When monoclinic ferric arsenate (#14) is calculated with HSE06, the enthalpy of formation is -1.47 eV/atom. In experiments on it, the formation enthalpy is -899 kJ/mol (298.15 K, calorimetry).
When Au3 Sn5 Sr2 (#36) is calculated with r²SCAN+rVV10, the enthalpy of formation is -0.49 eV/atom.
When Ge4 La1 Mn6 Sn2 (#191) is calculated with r2SCAN, the enthalpy of formation is -0.21 eV/atom.
When Ca1 Cd4 S5 (#156) is calculated with r2SCAN, the enthalpy of formation is -1.06 eV/atom.
We ran r2SCAN on Ir2Cu (P-3m1) and found that its enthalpy of formation is 0.06 eV/atom.
When Cd1 Cu1 Sm1 (#189) is calculated with r2SCAN, the enthalpy of formation is -0.31 eV/atom.
When Ba2 Bi2 O2 Te3 (#12) is calculated with HSE06+D3, the enthalpy of formation is -1.52 eV/atom.
When Al5 Fe6 Ga1 (#12) is calculated with r2SCAN, the enthalpy of formation is -0.17 eV/atom.
When Ge1 O40 Sr24 Ti7 (#119) is calculated with r²SCANh, the enthalpy of formation is -3.15 eV/atom.
We ran r²SCAN+rVV10 on hexagonal InGaO3 (P63/mmc) and found that its enthalpy of formation is -2.02 eV/atom.
When LaCu (Pnma) (no spin) is calculated with r2SCAN, the enthalpy of formation is -0.16 eV/atom.
We ran r²SCAN+rVV10 on As4 Ge1 Sr4 (#218) and found that its enthalpy of formation is -1.20 eV/atom.
We ran r2SCAN on Na1 Se6 Sn3 (#11) and found that its enthalpy of formation is -0.53 eV/atom.
When Al9 Rh3 Tm2 (#63) is calculated with r2SCAN, the enthalpy of formation is -0.89 eV/atom.
When Ag1 As1 O6 Te1 (#163) is calculated with r2SCAN, the enthalpy of formation is -0.99 eV/atom.
When Ba8InRh7F40 (P-1) is calculated with r2SCAN, the enthalpy of formation is -2.91 eV/atom.
We ran r²SCAN+rVV10 on TlF (Pm-3m) and found that its enthalpy of formation is -1.80 eV/atom. Experiment gives TlF (Pbcm) a formation enthalpy of -324.7 kJ/mol, or -1.683 eV/atom (298 K).
We ran r2SCAN on PtCu3 (Pm-3m) and found that its enthalpy of formation is -0.16 eV/atom. Measurements on PtCu3 (Pm-3m) find a formation enthalpy of -43.19 kJ/mol (powder, direct synthesis calorimetry).
We ran r2SCAN on N3 Nb1 Sc2 (#164) and found that its enthalpy of formation is -1.90 eV/atom.
When α-magnesium sulphate is calculated with HSEsol, the enthalpy of formation is -2.13 eV/atom. Experiment gives it a formation enthalpy of -1284.9 kJ/mol (298 K).
When CdZn4O5 (I-4) is calculated with HSE06+D3, the enthalpy of formation is -1.41 eV/atom.
When Fe7 Pd1 Se16 (#148) is calculated with r2SCAN, the enthalpy of formation is -0.25 eV/atom.
When Nb5 Ta2 Ti5 (#12) is calculated with r2SCAN, the enthalpy of formation is 0.04 eV/atom.
We ran r2SCAN on Ti5Si3 (P63/mcm) (no spin) and found that its enthalpy of formation is -0.80 eV/atom. In the lab, Ti5Si3 (P63/mcm) shows a formation enthalpy of -579.8 kJ/mol, or -0.7512 eV/atom (298 K).